According to r2SCAN+U, CrSi2O6 (C2) has a V/N of 13.2 A^3/atom. At the GGA-PBE level, YSc2SbO4 (P4/mmm) shows a V/N of 16.9 A^3/atom. According to GGA-PBE, KSmP2S6 (P2_1) has a V/N of 25.5 A^3/atom. According to r2SCAN meta-GGA, CaPtAl (Pnma) (no spin) has a V/N of 19.9 A^3/atom. Experimentally, CaPtAl (Pnma) has a volume of 19.82 Å³/atom (293 K, diffraction). At the r2SCAN meta-GGA level, Y2Mg4Ga2Si (Pm) shows a V/N of 21.3 A^3/atom. At the r2SCAN+rVV10 level, half-Heusler TiRhSb (F-43m) shows a V/N of 18.8 A^3/atom. At the optB86b-vdW level, Pb2SnIF5 (P4mm) shows a V/N of 19.3 A^3/atom. At the HSE06 hybrid DFT level, disilver monofluoride (P-4m2) shows a V/N of 16.6 A^3/atom. In the lab, Ag2F (P-3m1) shows a volume of 14.56 Å³/atom (diffraction).